Relaxed structures from a DFT study of interstitial Mn in Y2O3 (Ia-3)

They can include metastable forms and reference structures, such as a clean host or a free molecule. Learned potentials proposed many of the starting structures, and made any amorphous part.

A periodic cell (MnO48Y32, net moment 3 μB), relaxed in HSE06 with forces of up to 0.22 eV/Å left:
81
Lattice="0 0 -10.6087 0 10.6087 0 10.6087 0 0" pbc="T T T"
Y 5.239 0.044 -10.605
Y 0.111 0.063 -10.598
O 3.783 1.391 -9.557
O 6.784 3.932 -9.577
O 1.495 6.68 -9.556
O 9.259 9.273 -9.438
O 9.58 1.52 -9.217
O 1.061 3.801 -9.222
O 6.299 6.698 -9.219
O 4.245 9.129 -9.242
O 6.654 1.128 -9.054
O 3.904 4.263 -9.134
O 9.249 6.291 -9.094
O 1.415 9.563 -9.122
Y 5.285 2.67 -8.295
Y 0.026 7.955 -8.291
Y 3.001 0.001 -7.951
Y 2.307 5.306 -7.952
Y 8.277 0.049 -7.885
Y 7.586 5.268 -7.934
Y 0.004 2.661 -7.596
Y 5.324 7.973 -7.644
O 1.378 1.048 -6.801
O 9.223 4.26 -6.783
O 3.926 6.36 -6.809
O 6.68 9.574 -6.778
O 4.242 1.497 -6.687
O 6.336 3.821 -6.684
O 1.053 6.795 -6.678
O 9.567 9.122 -6.67
O 6.79 6.685 -6.361
O 3.809 9.224 -6.365
O 9.13 1.399 -6.317
O 1.488 3.936 -6.344
Y 2.645 2.307 -5.31
Y 7.953 3.021 -5.314
Y 0 5.321 -5.306
Y 5.293 5.32 -5.316
Y 2.647 7.612 -5.309
Y 7.954 8.299 -5.317
Y 0.012 10.604 -5.311
Y 5.279 10.605 -5.325
O 6.766 1.404 -4.317
O 3.804 3.936 -4.274
O 9.115 6.687 -4.257
O 1.483 9.224 -4.258
O 6.336 9.13 -3.969
O 1.05 1.49 -3.936
O 9.567 3.818 -3.937
O 4.243 6.794 -3.944
O 9.223 9.575 -3.853
O 3.919 1.049 -3.826
O 6.679 4.261 -3.837
O 1.366 6.364 -3.812
Y 5.291 2.663 -3.022
Y 10.58 7.978 -2.973
Y 7.614 0.062 -2.773
Y 2.985 5.311 -2.669
Y 8.317 5.266 -2.685
Y 2.307 10.604 -2.674
Y 0.005 2.66 -2.326
Y 5.274 7.96 -2.341
O 9.247 1.087 -1.538
O 1.388 4.257 -1.494
O 6.655 6.294 -1.525
O 3.902 9.562 -1.494
O 6.332 1.518 -1.408
O 4.234 3.804 -1.403
O 9.595 6.7 -1.397
O 1.061 9.135 -1.378
O 6.679 9.273 -1.221
O 1.523 1.396 -1.073
O 3.806 6.68 -1.069
O 9.127 3.917 -1.047
Y 7.951 2.285 -0.004
Y 2.654 3.009 -0.007
Y 0.039 5.261 -0.001
Y 5.26 5.259 -0.015
Y 7.947 7.246 0
Y 2.655 8.297 -0.011
Mn 7.997 9.751 -0.049

A periodic cell (MnO48Y32, charge -3, net moment 4 μB), relaxed in HSE06 with forces of up to 0.14 eV/Å left:
81
Lattice="0 0 -10.6087 0 10.6087 0 10.6087 0 0" pbc="T T T"
Y 2.576 2.899 -10.508
O 4.026 1.43 -9.701
O 6.778 3.948 -9.582
O 1.52 6.686 -9.607
O 9.082 9.255 -9.588
O 9.408 1.625 -9.29
O 4.311 9.098 -9.288
O 1.288 9.422 -9.337
O 0.995 3.941 -9.25
O 9.219 6.34 -9.154
O 6.343 6.797 -9.241
O 6.689 1.032 -9.136
O 3.913 4.244 -9.106
Y 5.355 2.687 -8.337
Y -0.001 7.957 -8.24
Mn 0.978 0.018 -7.985
Y 3.37 0.024 -7.988
Y 2.314 5.328 -7.977
Y 7.616 5.317 -7.978
Y 8.323 10.604 -7.963
Y 0.011 2.686 -7.71
Y 5.349 7.96 -7.611
O 9.226 4.294 -6.814
O 3.935 6.392 -6.822
O 6.674 9.604 -6.808
O 4.299 1.559 -6.685
O 6.37 3.852 -6.691
O 1.022 6.713 -6.717
O 1.284 1.208 -6.618
O 9.387 8.981 -6.645
O 9.08 1.376 -6.361
O 1.524 3.951 -6.377
O 6.804 6.694 -6.432
O 4.003 9.219 -6.27
Y 2.597 7.723 -5.429
Y 5.366 0.047 -5.297
Y 2.642 2.351 -5.293
Y 7.973 3.009 -5.335
Y 0.028 5.295 -5.322
Y 10.596 10.514 -5.333
Y 5.354 5.413 -5.238
Y 7.877 8.238 -5.22
O 6.83 1.419 -4.257
O 3.823 3.967 -4.25
O 9.218 6.686 -4.314
O 1.486 9.238 -4.218
O 9.551 3.837 -3.959
O 4.163 6.848 -3.952
O 1.051 1.509 -3.921
O 6.315 9.252 -3.909
O 3.934 1.091 -3.837
O 6.681 4.21 -3.816
O 1.38 6.352 -3.836
O 9.215 9.525 -3.784
Y 5.293 2.676 -2.999
Y 0.022 7.958 -3.01
Y 2.318 0.016 -2.681
Y 7.638 0.024 -2.678
Y 2.979 5.32 -2.668
Y 8.239 5.401 -2.738
Y 10.602 2.7 -2.355
Y 5.383 7.89 -2.4
O 9.225 1.123 -1.544
O 1.368 4.273 -1.503
O 3.955 9.567 -1.536
O 6.356 1.484 -1.425
O 4.246 3.808 -1.375
O 6.679 6.298 -1.399
O 9.546 6.838 -1.413
O 1.068 9.15 -1.435
O 1.487 1.41 -1.148
O 9.097 3.982 -1.086
O 3.824 6.681 -1.084
O 6.846 9.21 -1.103
Y 7.933 2.366 -0.058
Y 2.657 8.306 -0.077
Y 5.371 10.596 -0.077
Y 0.009 0.112 -0.027
Y 5.261 5.306 -0.004
Y 10.608 5.348 -0.045
Y 7.966 7.614 0.001

A periodic cell (MnO48Y32, charge +5, net moment 2 μB), relaxed in HSE06 with forces of up to 0.20 eV/Å left:
81
Lattice="0 0 -10.6087 0 10.6087 0 10.6087 0 0" pbc="T T T"
O 3.829 1.372 -9.584
O 6.749 3.92 -9.591
O 1.48 6.729 -9.563
O 9.173 9.308 -9.363
O 0.988 3.849 -9.259
O 6.693 1.112 -9.203
O 9.175 6.283 -9.155
O 6.312 6.789 -9.231
O 4.221 9.111 -9.247
O 3.876 4.251 -9.142
O 10.061 1.169 -9.046
O 1.219 9.741 -8.904
Y 5.254 2.706 -8.326
Y 10.575 7.69 -8.343
Y 2.326 5.303 -7.968
Y 7.534 5.295 -7.967
Y 3.193 10.596 -7.97
Y 7.957 10.579 -7.987
Mn 0.089 0.025 -7.925
Y 10.575 2.927 -7.599
Y 5.252 7.881 -7.604
O 1.249 0.882 -6.994
O 10.062 9.417 -6.883
O 9.168 4.3 -6.768
O 3.876 6.339 -6.786
O 4.214 1.479 -6.685
O 6.31 3.801 -6.697
O 0.98 6.748 -6.676
O 6.696 9.473 -6.732
O 9.251 1.223 -6.626
O 1.48 3.869 -6.372
O 6.75 6.67 -6.34
O 3.83 9.219 -6.347
Y 2.717 2.368 -5.253
Y 7.889 3.02 -5.3
Y 5.266 5.304 -5.305
Y 2.624 7.617 -5.3
Y 5.262 10.595 -5.257
Y 10.592 5.293 -5.243
Y 7.801 8.204 -5.174
Y 10.54 0.075 -4.998
O 6.822 1.344 -4.315
O 3.796 3.921 -4.265
O 9.099 6.672 -4.26
O 1.438 9.272 -4.24
O 1.084 1.548 -3.945
O 9.529 3.772 -3.94
O 4.231 6.792 -3.93
O 6.31 9.093 -3.898
O 3.935 1.057 -3.813
O 6.678 4.243 -3.848
O 1.359 6.349 -3.815
O 9.166 9.523 -3.824
Y 5.285 2.681 -3.011
Y 10.6 7.895 -2.999
Y 2.979 5.293 -2.661
Y 8.267 5.297 -2.66
Y 2.365 10.603 -2.655
Y 7.547 10.596 -2.656
Y 10.602 2.692 -2.312
Y 5.292 7.906 -2.312
O 9.168 1.06 -1.485
O 1.36 4.242 -1.506
O 6.675 6.34 -1.478
O 3.933 9.53 -1.512
O 6.312 1.5 -1.428
O 4.236 3.799 -1.393
O 9.53 6.812 -1.381
O 1.087 9.039 -1.369
O 1.435 1.315 -1.071
O 9.097 3.917 -1.061
O 3.794 6.67 -1.059
O 6.805 9.243 -1.013
Y 10.537 10.5 -0.294
Y 7.803 2.383 -0.143
Y 10.591 5.301 -0.076
Y 2.72 8.224 -0.065
Y 5.257 10.607 -0.073
Y 2.627 2.972 -0.027
Y 5.266 5.29 -0.016
Y 7.896 7.58 -0.018

A periodic cell (MnO48Y32, charge -1, net moment 4 μB), relaxed in HSE06 with forces of up to 0.31 eV/Å left:
81
Lattice="0 0 -10.6087 0 10.6087 0 10.6087 0 0" pbc="T T T"
Mn 2.62 0.958 -10.581
Y 7.938 2.31 -10.597
Y 2.644 3.393 -10.607
Y 5.343 5.363 -10.59
Y 10.543 5.36 -10.604
Y 7.942 7.635 -10.599
Y 2.634 8.319 -10.597
Y 10.562 10.59 -10.536
O 1.468 6.673 -9.568
O 6.791 3.94 -9.535
O 9.07 9.221 -9.513
O 3.942 1.33 -9.387
O 9.501 1.492 -9.211
O 0.967 3.957 -9.2
O 6.363 6.823 -9.201
O 4.258 9.092 -9.22
O 6.689 1.054 -9.112
O 3.939 4.327 -9.075
O 9.189 6.351 -9.118
O 1.331 9.419 -9
Y 5.316 2.646 -8.272
Y 10.566 7.934 -8.257
Y 8.273 0.008 -7.936
Y 2.269 5.348 -7.917
Y 7.61 5.302 -7.935
Y 2.928 10.579 -7.893
Y 0.046 2.614 -7.662
Y 5.29 7.967 -7.596
O 9.23 4.252 -6.796
O 3.911 6.356 -6.774
O 6.67 9.56 -6.785
O 1.363 1.023 -6.722
O 6.349 3.812 -6.664
O 1.019 6.786 -6.656
O 9.533 9.115 -6.652
O 4.256 1.498 -6.647
O 9.105 1.386 -6.34
O 1.483 3.921 -6.346
O 6.784 6.675 -6.329
O 3.814 9.215 -6.31
Y 5.299 0.007 -5.298
Y 10.584 0.007 -5.284
Y 2.637 2.303 -5.292
Y 7.941 2.994 -5.293
Y 5.294 5.283 -5.293
Y 10.592 5.281 -5.295
Y 2.636 7.612 -5.296
Y 7.942 8.299 -5.291
O 9.103 6.674 -4.258
O 1.465 9.218 -4.276
O 6.776 1.386 -4.245
O 3.791 3.925 -4.246
O 3.911 1.024 -3.864
O 1.02 1.498 -3.931
O 9.533 3.813 -3.923
O 4.255 6.788 -3.935
O 6.351 9.114 -3.932
O 6.655 4.255 -3.793
O 1.366 6.36 -3.818
O 9.214 9.561 -3.798
Y 10.597 7.968 -2.993
Y 5.227 2.617 -2.924
Y 8.274 5.304 -2.653
Y 3.007 5.353 -2.675
Y 2.349 10.592 -2.679
Y 7.607 0.008 -2.649
Y 10.562 2.647 -2.312
Y 5.316 7.936 -2.328
O 3.941 9.416 -1.589
O 9.186 1.051 -1.474
O 1.339 4.328 -1.519
O 6.695 6.353 -1.468
O 6.379 1.493 -1.376
O 4.315 3.97 -1.394
O 9.525 6.823 -1.386
O 1.013 9.096 -1.367
O 1.308 1.334 -1.175
O 9.092 3.939 -1.051
O 6.808 9.224 -1.071
O 3.802 6.675 -1.017
Y 5.304 10.6 -0.056

A periodic cell (MnO48Y32, charge -1, net moment 2 μB), relaxed in HSE06:
81
Lattice="0 0 -10.6087 0 10.6087 0 10.6087 0 0" pbc="T T T"
Mn 2.635 0.905 -10.595
Y 7.941 2.323 -10.597
Y 2.637 3.34 -10.599
Y 5.321 5.366 -10.584
Y 7.941 7.623 -10.597
Y 2.636 8.34 -10.598
Y 10.539 10.593 -10.558
O 1.47 6.704 -9.563
O 6.786 3.943 -9.536
O 9.069 9.223 -9.521
O 3.968 1.286 -9.393
O 9.498 1.49 -9.216
O 0.948 3.982 -9.191
O 6.364 6.819 -9.196
O 4.263 9.077 -9.209
O 6.698 1.058 -9.112
O 3.933 4.303 -9.07
O 9.197 6.357 -9.119
O 1.327 9.484 -9.023
Y 5.319 2.648 -8.27
Y 10.573 7.946 -8.269
Y 8.276 0.01 -7.934
Y 2.268 5.35 -7.929
Y 7.612 5.303 -7.933
Y 2.943 10.585 -7.88
Y 0.059 2.612 -7.674
Y 5.29 7.96 -7.589
O 9.226 4.251 -6.795
O 3.91 6.353 -6.767
O 6.67 9.561 -6.786
O 1.367 1.021 -6.712
O 4.255 1.502 -6.652
O 6.348 3.813 -6.662
O 1.02 6.793 -6.663
O 9.536 9.116 -6.659
O 1.486 3.924 -6.351
O 9.105 1.382 -6.343
O 6.782 6.672 -6.323
O 3.812 9.216 -6.304
Y 5.302 0.012 -5.299
Y 10.58 0.013 -5.286
Y 2.637 2.309 -5.293
Y 7.941 2.991 -5.294
Y 5.292 5.279 -5.283
Y 10.589 5.279 -5.303
Y 2.637 7.603 -5.292
Y 7.941 8.3 -5.293
O 9.1 6.673 -4.262
O 1.462 9.217 -4.281
O 6.777 1.382 -4.243
O 3.787 3.924 -4.236
O 3.907 1.021 -3.873
O 1.018 1.502 -3.933
O 9.534 3.813 -3.924
O 4.254 6.792 -3.924
O 6.347 9.115 -3.927
O 6.655 4.25 -3.791
O 1.364 6.353 -3.819
O 9.212 9.56 -3.8
Y 10.592 7.96 -2.997
Y 5.216 2.613 -2.914
Y 7.605 0.01 -2.652
Y 8.27 5.302 -2.653
Y 3.006 5.351 -2.657
Y 2.33 10.587 -2.704
Y 10.562 2.649 -2.316
Y 5.308 7.946 -2.316
O 3.946 9.484 -1.563
O 9.184 1.057 -1.474
O 1.34 4.304 -1.518
O 6.685 6.357 -1.467
O 6.384 1.491 -1.37
O 4.325 3.982 -1.395
O 9.518 6.82 -1.39
O 1.01 9.079 -1.377
O 1.304 1.288 -1.19
O 9.096 3.943 -1.05
O 6.813 9.223 -1.065
O 3.803 6.704 -1.022
Y 10.561 5.366 -0.002
Y 5.341 10.593 -0.029

A periodic cell (MnO48Y32, charge -2, net moment 3 μB), relaxed in HSE06:
81
Lattice="0 0 -10.6087 0 10.6087 0 10.6087 0 0" pbc="T T T"
Y 2.608 2.935 -10.553
O 3.983 1.415 -9.67
O 6.787 3.939 -9.58
O 1.51 6.68 -9.605
O 9.087 9.238 -9.594
O 9.48 1.584 -9.285
O 1.015 3.908 -9.254
O 4.302 9.099 -9.282
O 1.295 9.426 -9.312
O 9.223 6.332 -9.155
O 6.344 6.794 -9.243
O 6.701 1.041 -9.138
O 3.919 4.246 -9.113
Y 5.352 2.686 -8.332
Y 10.586 7.909 -8.272
Mn 0.89 0.015 -7.981
Y 3.329 0.019 -7.987
Y 2.326 5.326 -7.976
Y 7.607 5.316 -7.978
Y 8.33 10.604 -7.962
Y 10.592 2.731 -7.68
Y 5.35 7.959 -7.615
O 9.229 4.3 -6.813
O 3.941 6.392 -6.817
O 6.689 9.594 -6.802
O 4.286 1.556 -6.692
O 6.368 3.854 -6.691
O 1.038 6.736 -6.717
O 9.465 9.033 -6.654
O 1.285 1.21 -6.644
O 9.081 1.394 -6.355
O 1.516 3.956 -6.379
O 6.815 6.701 -6.434
O 3.967 9.234 -6.303
Y 2.618 7.7 -5.398
Y 5.358 0.048 -5.304
Y 2.649 2.356 -5.297
Y 7.962 3.017 -5.324
Y 0.03 5.308 -5.316
Y 10.576 10.565 -5.276
Y 5.364 5.414 -5.237
Y 7.887 8.248 -5.229
O 6.819 1.42 -4.261
O 3.825 3.967 -4.253
O 9.223 6.698 -4.32
O 1.486 9.248 -4.235
O 9.558 3.842 -3.956
O 4.165 6.848 -3.953
O 1.045 1.51 -3.919
O 6.312 9.249 -3.92
O 3.93 1.091 -3.839
O 6.683 4.212 -3.812
O 1.386 6.358 -3.835
O 9.213 9.546 -3.784
Y 5.296 2.677 -3
Y 0.019 7.957 -3.02
Y 2.327 0.016 -2.678
Y 7.614 0.024 -2.677
Y 2.986 5.323 -2.671
Y 8.242 5.404 -2.741
Y 5.389 7.891 -2.401
Y 10.598 2.7 -2.344
O 9.223 1.101 -1.543
O 1.375 4.27 -1.508
O 3.952 9.567 -1.532
O 6.357 1.492 -1.412
O 4.238 3.805 -1.374
O 6.682 6.298 -1.403
O 9.554 6.831 -1.415
O 1.062 9.146 -1.434
O 1.485 1.401 -1.121
O 9.102 3.968 -1.082
O 3.827 6.68 -1.081
O 6.836 9.212 -1.098
Y 10.594 0.059 -0.079
Y 10.607 5.331 -0.051
Y 2.665 8.299 -0.073
Y 5.362 10.597 -0.07
Y 7.947 2.351 -0.043
Y 5.274 5.306 -0.006
Y 7.957 7.606 -0.011

A periodic cell (MnO48Y32, charge -2, net moment 5 μB), relaxed in HSE06 with forces of up to 0.11 eV/Å left:
81
Lattice="0 0 -10.6087 0 10.6087 0 10.6087 0 0" pbc="T T T"
Mn 2.634 0.957 -10.596
Y 7.936 2.314 -10.598
Y 2.614 3.405 -10.584
Y 5.323 5.351 -10.57
Y 7.936 7.625 -10.593
Y 10.567 10.595 -10.536
O 1.473 6.676 -9.577
O 6.779 3.925 -9.524
O 9.076 9.223 -9.508
O 3.965 1.328 -9.411
O 9.498 1.487 -9.21
O 0.947 3.975 -9.196
O 6.348 6.82 -9.2
O 4.256 9.092 -9.23
O 6.691 1.042 -9.104
O 3.926 4.307 -9.052
O 9.191 6.354 -9.124
O 1.332 9.42 -9.006
Y 5.323 2.648 -8.256
Y 10.562 7.936 -8.252
Y 7.612 5.295 -7.938
Y 2.281 5.358 -7.914
Y 2.922 10.59 -7.905
Y 8.269 10.597 -7.919
Y 0.051 2.607 -7.668
Y 5.289 7.968 -7.601
O 9.241 4.243 -6.806
O 3.924 6.373 -6.762
O 6.658 9.559 -6.774
O 1.361 1.016 -6.715
O 4.235 1.513 -6.658
O 1.032 6.783 -6.667
O 6.362 3.826 -6.647
O 9.527 9.101 -6.641
O 1.501 3.916 -6.363
O 6.803 6.686 -6.41
O 9.107 1.376 -6.343
O 3.801 9.229 -6.319
Y 5.295 0.024 -5.307
Y 2.639 2.318 -5.286
Y 7.945 2.987 -5.295
Y 0.001 5.274 -5.301
Y 2.636 7.614 -5.298
Y 10.57 10.604 -5.283
Y 5.38 5.37 -5.207
Y 7.874 8.241 -5.209
O 6.782 1.386 -4.258
O 9.216 6.685 -4.314
O 1.46 9.221 -4.276
O 3.803 3.938 -4.228
O 3.902 1.04 -3.862
O 1.01 1.507 -3.935
O 9.531 3.827 -3.934
O 4.178 6.807 -3.92
O 6.299 9.222 -3.921
O 6.665 4.166 -3.769
O 1.372 6.348 -3.816
O 9.203 9.557 -3.785
Y 10.602 7.965 -3.003
Y 5.233 2.623 -2.931
Y 7.599 0.012 -2.654
Y 2.998 5.347 -2.666
Y 8.215 5.393 -2.727
Y 2.359 10.576 -2.683
Y 5.394 7.872 -2.378
Y 10.539 2.664 -2.316
O 3.962 9.39 -1.615
O 9.188 1.06 -1.469
O 1.322 4.325 -1.516
O 6.371 1.483 -1.371
O 4.294 3.937 -1.375
O 6.701 6.305 -1.364
O 9.518 6.838 -1.399
O 1.026 9.099 -1.368
O 1.323 1.342 -1.191
O 9.074 3.95 -1.052
O 6.825 9.211 -1.075
O 3.809 6.657 -1.015
Y 5.31 10.57 -0.066
Y 10.525 5.363 -0.014
Y 2.65 8.312 -0.008

A periodic cell (MnO48Y32, charge -2, net moment 3 μB), relaxed in HSE06:
81
Lattice="0 0 -10.6087 0 10.6087 0 10.6087 0 0" pbc="T T T"
Mn 2.633 0.903 -10.596
Y 7.936 2.328 -10.598
Y 2.624 3.337 -10.595
Y 5.311 5.358 -10.564
Y 7.937 7.61 -10.589
Y 10.536 10.591 -10.559
O 1.476 6.703 -9.573
O 6.777 3.929 -9.522
O 9.072 9.221 -9.516
O 3.975 1.279 -9.401
O 9.495 1.485 -9.215
O 0.939 3.987 -9.197
O 6.354 6.818 -9.192
O 4.26 9.075 -9.219
O 6.696 1.046 -9.103
O 3.922 4.284 -9.058
O 9.203 6.356 -9.122
O 1.327 9.483 -9.03
Y 5.319 2.65 -8.256
Y 10.57 7.946 -8.262
Y 7.616 5.296 -7.936
Y 2.281 5.353 -7.928
Y 2.936 10.59 -7.885
Y 8.274 10.597 -7.917
Y 0.061 2.607 -7.68
Y 5.293 7.962 -7.594
O 9.24 4.238 -6.808
O 3.923 6.368 -6.761
O 6.66 9.56 -6.773
O 1.362 1.015 -6.707
O 4.237 1.515 -6.658
O 1.034 6.787 -6.676
O 6.362 3.825 -6.647
O 9.533 9.102 -6.647
O 1.501 3.917 -6.37
O 6.803 6.683 -6.401
O 9.105 1.375 -6.345
O 3.801 9.229 -6.315
Y 5.297 0.029 -5.304
Y 2.639 2.325 -5.288
Y 7.943 2.986 -5.292
Y -0.001 5.272 -5.309
Y 2.635 7.606 -5.299
Y 10.565 10.607 -5.285
Y 5.378 5.364 -5.2
Y 7.874 8.244 -5.21
O 6.78 1.385 -4.256
O 9.21 6.683 -4.318
O 1.46 9.224 -4.282
O 3.798 3.939 -4.222
O 3.897 1.038 -3.876
O 1.008 1.51 -3.934
O 9.532 3.827 -3.935
O 4.18 6.815 -3.913
O 6.296 9.222 -3.916
O 6.662 4.166 -3.766
O 1.371 6.344 -3.821
O 9.199 9.557 -3.783
Y 10.602 7.958 -3.011
Y 5.217 2.619 -2.914
Y 7.593 0.018 -2.655
Y 2.999 5.351 -2.656
Y 8.213 5.389 -2.724
Y 2.343 10.583 -2.702
Y 5.387 7.885 -2.367
Y 10.539 2.667 -2.317
O 3.965 9.464 -1.585
O 9.181 1.064 -1.47
O 1.331 4.302 -1.518
O 6.378 1.485 -1.365
O 4.314 3.969 -1.383
O 6.694 6.31 -1.364
O 9.516 6.837 -1.405
O 1.02 9.084 -1.379
O 1.3 1.294 -1.19
O 6.831 9.211 -1.066
O 9.081 3.952 -1.048
O 3.811 6.689 -1.02
Y 10.543 5.365 -0.02
Y 2.652 8.332 -0.01
Y 5.338 10.572 -0.046

A periodic cell (MnO48Y32, net moment 5 μB), relaxed in HSE06:
81
Lattice="0 0 -10.6087 0 10.6087 0 10.6087 0 0" pbc="T T T"
Y 7.922 2.322 -10.571
Y 0.301 0.089 -10.483
Y 7.89 7.448 -10.531
Y 5.35 10.576 -10.529
O 3.788 1.369 -9.559
O 6.774 3.926 -9.568
O 1.485 6.654 -9.567
O 9.284 9.205 -9.63
O 9.588 1.472 -9.231
O 1.038 3.782 -9.226
O 6.273 6.657 -9.211
O 4.217 9.113 -9.226
O 3.891 4.263 -9.133
O 9.206 6.308 -9.107
O 1.439 9.519 -9.057
O 6.635 1.174 -9.015
Y 5.259 2.682 -8.271
Y 0.011 7.92 -8.308
Y 8.223 10.564 -7.994
Y 3.013 -0.001 -7.934
Y 2.299 5.297 -7.942
Y 7.573 5.279 -7.935
Y 5.366 8.001 -7.667
Y 10.581 2.653 -7.592
O 1.364 1.05 -6.815
O 9.211 4.267 -6.778
O 3.913 6.353 -6.802
O 4.212 1.511 -6.672
O 6.323 3.834 -6.674
O 1.032 6.786 -6.678
O 9.546 9.103 -6.732
O 6.671 9.604 -6.717
O 6.787 6.69 -6.354
O 3.801 9.227 -6.354
O 9.093 1.378 -6.343
O 1.463 3.931 -6.334
Y 5.243 0.006 -5.342
Y 2.617 2.318 -5.296
Y 7.945 3.022 -5.326
Y 5.28 5.328 -5.312
Y 10.595 5.324 -5.282
Y 2.637 7.613 -5.31
Y 7.95 8.294 -5.339
Y 10.599 10.6 -5.345
O 6.72 1.431 -4.348
O 3.786 3.94 -4.265
O 1.468 9.226 -4.252
O 9.101 6.698 -4.234
O 6.308 9.131 -3.961
O 1.024 1.474 -3.93
O 9.558 3.804 -3.916
O 4.238 6.803 -3.928
O 9.195 9.594 -3.891
O 3.907 1.058 -3.815
O 6.669 4.273 -3.815
O 1.347 6.378 -3.791
Y 5.276 2.671 -3.007
Y 7.529 0.051 -2.9
Y 10.553 8.002 -2.935
Y 2.964 5.311 -2.666
Y 2.334 10.587 -2.67
Y 8.304 5.288 -2.648
Y 10.602 2.632 -2.311
Y 5.298 7.941 -2.328
O 9.234 0.947 -1.462
O 1.361 4.239 -1.506
O 6.672 6.323 -1.472
O 3.966 9.541 -1.483
O 6.368 1.481 -1.413
O 4.232 3.805 -1.398
O 9.567 6.725 -1.364
O 1.11 9.145 -1.343
O 6.828 9.207 -1.17
O 1.551 1.406 -1.087
O 3.81 6.664 -1.067
O 9.116 3.874 -1.048
Mn 8.394 10.074 -0.473
Y 2.667 3.012 -0.001
Y 0.001 5.27 -0.004
Y 5.271 5.264 -0.011
Y 2.689 8.261 0

A periodic cell (MnO48Y32, net moment 3 μB), relaxed in HSE06 with forces of up to 0.25 eV/Å left:
81
Lattice="0 0 -10.6087 0 10.6087 0 10.6087 0 0" pbc="T T T"
Y 7.92 2.319 -10.566
Y 7.918 7.461 -10.578
Y 0.265 0.075 -10.498
Y 5.351 10.582 -10.535
O 3.792 1.379 -9.559
O 6.776 3.948 -9.573
O 1.489 6.655 -9.568
O 9.321 9.236 -9.565
O 9.584 1.486 -9.222
O 1.044 3.787 -9.226
O 6.295 6.705 -9.22
O 4.241 9.118 -9.231
O 3.894 4.278 -9.14
O 9.214 6.325 -9.116
O 1.457 9.527 -9.069
O 6.641 1.195 -9.006
Y 5.259 2.696 -8.274
Y 0.027 7.93 -8.304
Y 8.237 10.584 -7.976
Y 3.017 0.007 -7.939
Y 2.297 5.297 -7.948
Y 7.582 5.289 -7.945
Y 5.338 7.983 -7.651
Y 10.591 2.65 -7.593
O 1.369 1.044 -6.805
O 9.216 4.269 -6.784
O 3.917 6.356 -6.808
O 6.671 9.581 -6.76
O 4.221 1.515 -6.673
O 6.328 3.837 -6.677
O 1.037 6.782 -6.674
O 9.545 9.098 -6.714
O 6.787 6.686 -6.359
O 3.8 9.226 -6.356
O 9.1 1.379 -6.342
O 1.47 3.927 -6.334
Y 5.256 0.005 -5.345
Y 2.622 2.31 -5.294
Y 7.946 3.019 -5.329
Y 5.285 5.321 -5.313
Y 10.599 5.316 -5.284
Y 2.635 7.611 -5.307
Y 7.951 8.289 -5.335
Y 10.599 10.594 -5.338
O 6.73 1.422 -4.345
O 3.791 3.935 -4.266
O 1.468 9.221 -4.253
O 9.101 6.686 -4.241
O 6.311 9.128 -3.989
O 1.018 1.471 -3.926
O 9.56 3.795 -3.916
O 4.235 6.795 -3.936
O 9.201 9.583 -3.881
O 3.908 1.05 -3.819
O 6.67 4.267 -3.821
O 1.349 6.373 -3.794
Y 5.282 2.665 -3.007
Y 7.545 0.041 -2.871
Y 10.556 7.994 -2.943
Y 2.969 5.308 -2.666
Y 8.306 5.277 -2.654
Y 2.327 10.583 -2.67
Y 10.594 2.618 -2.301
Y 5.285 7.957 -2.341
O 1.36 4.232 -1.508
O 6.677 6.332 -1.489
O 3.939 9.548 -1.482
O 9.204 0.889 -1.416
O 6.364 1.497 -1.406
O 4.237 3.812 -1.398
O 9.575 6.71 -1.377
O 1.094 9.136 -1.349
O 6.764 9.243 -1.238
O 1.539 1.405 -1.088
O 3.81 6.671 -1.071
O 9.119 3.865 -1.047
Mn 8.277 10.024 -0.338
Y 2.668 3.01 -0.003
Y 0.005 5.268 -0.003
Y 5.277 5.283 -0.015
Y 2.687 8.271 -0.003

A periodic cell (MnO48Y32, charge +5, net moment 2 μB), relaxed in DD-RSH-CAM with forces of up to 0.12 eV/Å left:
81
Lattice="0 0 -10.6087 0 10.6087 0 10.6087 0 0" pbc="T T T"
O 3.801 1.39 -9.583
O 6.739 3.939 -9.593
O 1.505 6.695 -9.591
O 6.633 1.173 -9.251
O 1.008 3.888 -9.247
O 3.873 4.259 -9.155
O 9.17 6.327 -9.172
O 6.305 6.776 -9.225
O 4.233 9.142 -9.243
O 10.164 1.27 -9.127
O 9.302 9.457 -9.039
O 1.232 9.684 -8.964
Y 0.031 7.674 -8.38
Y 5.224 2.723 -8.329
Y 2.338 5.298 -7.972
Y 7.544 5.29 -7.966
Y 3.117 10.603 -7.966
Y 7.776 10.584 -8.027
Mn 10.577 10.576 -7.97
Y 0.05 2.863 -7.638
Y 5.234 7.884 -7.603
O 1.213 0.873 -6.975
O 9.31 0.82 -6.772
O 9.167 4.176 -6.785
O 3.872 6.349 -6.779
O 4.222 1.468 -6.692
O 6.289 3.831 -6.699
O 0.99 6.743 -6.693
O 6.654 9.453 -6.71
O 10.185 9.112 -6.638
O 1.496 3.886 -6.379
O 6.752 6.671 -6.335
O 3.816 9.217 -6.347
Y 2.716 2.366 -5.273
Y 7.819 3.099 -5.253
Y 5.243 5.327 -5.307
Y 10.589 5.285 -5.265
Y 2.621 7.617 -5.301
Y 7.818 8.212 -5.166
Y 5.244 10.586 -5.248
Y 0 0.056 -4.993
O 6.83 1.361 -4.338
O 3.794 3.925 -4.264
O 9.104 6.673 -4.26
O 1.458 9.258 -4.219
O 1.094 1.558 -3.944
O 9.51 3.793 -3.944
O 4.219 6.801 -3.923
O 6.328 9.104 -3.875
O 3.934 1.066 -3.82
O 6.658 4.271 -3.836
O 1.347 6.344 -3.837
O 9.185 9.536 -3.808
Y 5.263 2.687 -3.009
Y 10.604 7.901 -2.991
Y 2.968 5.305 -2.664
Y 8.279 5.312 -2.663
Y 2.38 10.606 -2.662
Y 7.562 10.606 -2.652
Y 10.6 2.707 -2.328
Y 5.27 7.921 -2.312
O 9.182 1.077 -1.473
O 6.318 1.509 -1.45
O 1.35 4.25 -1.504
O 6.666 6.348 -1.479
O 3.932 9.541 -1.511
O 4.222 3.813 -1.398
O 9.516 6.814 -1.382
O 1.089 9.069 -1.373
O 1.467 1.349 -1.121
O 9.097 3.933 -1.077
O 3.795 6.69 -1.064
O 6.831 9.257 -0.961
Y 0.022 10.595 -0.275
Y 7.801 2.405 -0.163
Y 5.224 0.031 -0.087
Y 10.59 5.294 -0.081
Y 7.841 7.514 -0.051
Y 2.708 8.252 -0.05
Y 2.619 2.991 -0.027
Y 5.243 5.294 -0.015
